compound  space group  method  result  expt.
BaAg$_{2}$Ge$_{2}$  I4/mmm, No. 139  DFT-r2SCAN  K$_{0}$ 64 GPa  -
Ag$_{2}$MgI$_{4}$  I-42m, No. 121  evGW0  computed bandgap 4.1 eV  -
Ca$_{2}$SbCl  R-3m, No. 166  r2SCAN+rVV10  density ρ 3.35 g/cm³; decomposition energy (negative if stable) 129 meV/atom; cohesive energy (E$_{coh}$) 3.87 eV/atom  -
LaMnSi$_{2}$  Cmcm, No. 63  DFT-r2SCAN  maximum magnetic moment on an individual atom 3.50 μB; magnetisation μ$_{0M}$ 0.00 T; spin polarization ratio at the Fermi energy (absolute value) 0.0 %; lowest energy among non-FM spin configurations, referenced to FM -80.9 meV per magnetic atom  ordered moment 2.07 μB (for Mn, 2 K, neutron powder diffraction), saturation moment per atom 0.45 μB (powder, 4.2 K, magnetisation extrapolated to infinite field)
chalcopyrite CuAlSe$_{2}$  -  DFT-r2SCAN  ΔH$_{f}$ -0.8 eV/atom  -
inverse Heusler Mn$_{2}$CoSi  F-43m, No. 216  DFT-r2SCAN  K$_{0}$ 167 GPa  -
vacancy-ordered double perovskite Cs$_{2}$ZrBr$_{6}$  Fm-3m, No. 225  r2SCAN+rVV10  net magnetic moment μ 0.0 Bohr magnetons per atom  -
Sr$_{2}$BiI  R-3m, No. 166  DFT-HSE06  computed bandgap 1.6 eV  -